{"compound": "CuFeSe2", "space_group": "P-42m", "experiment": "CuFeSe2 (P-42c): volume 21.12 Å³/atom (diffraction)", "method": "PBE0", "mean atomic volume [Å³/atom]": 22.8}
{"compound": "Ta2AlC MAX phase", "method": "PBE0", "mean atomic volume [Å³/atom]": 14.2}
{"compound": "beta-brass (CuZn)", "space_group": "Pm-3m", "experiment": "volume 12.77 Å³/atom (diffraction)", "method": "r²SCAN", "mean atomic volume [Å³/atom]": 12.4}
{"compound": "cadmoselite (CdSe)", "experiment": "volume 28.05 Å³/atom (diffraction)", "method": "BLYP", "mean atomic volume [Å³/atom]": 31.5}